DFT results

r²SCAN0 run on double perovskite strontium aluminum niobate finished: ε(0) = 24.0 [lab value: static permittivity 25 (ceramic, microwave frequency)]
B3LYP run on Zn2SiS4 in No. 82 finished: ε(0) = 8.4
r²SCAN+rVV10 run on Mg3MoO6 in No. 148 finished: ε(0) = 24.7
r2SCAN run on AgCuMgSiS4 in Pc finished: ε(0) = 7.8
r²SCAN0 run on SrZn2O3 in No. 36 finished: ε(0) = 8.8
r²SCAN+U, with HSE06's ε∞ run on γ-nickel(II) orthosilicate finished: ε(0) = 8.2 [lab value: Ni2SiO4 (olivine, Pnma): static permittivity 7.04 (ceramic, microwave frequency, 95.7% dense, Hakki-Coleman resonator)]
r²SCANh run on Ge3P4 in P-43m finished: ε(0) = 14.0
HSE06+D3 run on CdI2-type silicon(IV) sulfide finished: ε(0) = 10.5
r²SCAN+U, with HSE06's ε∞ run on BaSrNiWO6 in No. 216 finished: ε(0) = 22.7
r²SCANh run on Zr2N2S in No. 194 finished: ε(0) = 20.8
r²SCAN, with HSE06's ε∞ run on K3MoO4 in No. 31 finished: ε(0) = 5.7
r²SCANh run on AgGaGeSe4 in I-4 finished: ε(0) = 9.6
r²SCANh run on double perovskite Ba2LuSbO6 finished: ε(0) = 19.5
r²SCAN0 run on Na3Lu(PO4)2 in Pnnm finished: ε(0) = 13.7
r²SCANh run on BaSnGe3O9 in No. 188 finished: ε(0) = 8.6 [lab value: static permittivity 8.53 (powder, microwave measurement at 14.41 GHz)]
r²SCANh run on Ba2Nb2TeO10 in No. 61 finished: ε(0) = 15.6
r²SCAN+rVV10, with HSE06's ε∞ run on defect chalcopyrite manganese selenogallate finished: ε(0) = 9.0
HSE06 run on Na3HfNbSi3O12 in Cc finished: ε(0) = 12.3
r2SCAN run on ZrSn2O6 in No. 162 finished: ε(0) = 18.0
r²SCAN+U, with HSE06's ε∞ run on Ni2Co(PO4)2 in P21 finished: ε(0) = 6.6
HSE06 run on Sr5W3O14 in No. 9 finished: ε(0) = 26.6
r²SCANh run on NdAgTe2 in No. 113 finished: ε(0) = 17.8
r2SCAN run on Sc2MoO6 in No. 150 finished: ε(0) = 38.8
HSEsol run on defect chalcopyrite zinc gallium telluride finished: ε(0) = 11.1
HSE06 run on AsIO5 in No. 9 finished: ε(0) = 17.5
r2SCAN run on InGaTeO6 in No. 150 finished: ε(0) = 11.6
r²SCAN+U, with PBEsol+U's ε∞ run on LiMnVF6 in No. 150 finished: ε(0) = 7.4
HSEsol run on SnNbO4 in No. 8 finished: ε(0) = 43.1
r2SCAN run on Sr4As2O in No. 139 finished: ε(0) = 37.0
r²SCAN0 run on Ba2LuBiO6 in R-3 finished: ε(0) = 21.8
r2SCAN run on ordered Hf0.75Zr0.25O2 in No. 121 finished: ε(0) = 91.8
r2SCAN run on Ca2Hf7O16 in No. 148 finished: ε(0) = 18.5